Computed values

compound  space group  functional  mean atomic volume [A^3/atom]  experiment
PbSrInSbO<sub>6</sub>  F-43m, no. 216  MACE-MPA-0 (machine-learned potential)  14.1  -
ZrSi  Cmmm, no. 65  PBEsol  17.5  ZrSi (Cmcm): volume 17.49 Å³/atom (diffraction)
LiCdAlTe<sub>3</sub>  Cm, no. 8  r2SCAN  31.7  -
SrPdNiGa<sub>5</sub>  Imm2, no. 44  r2SCAN  18.0  -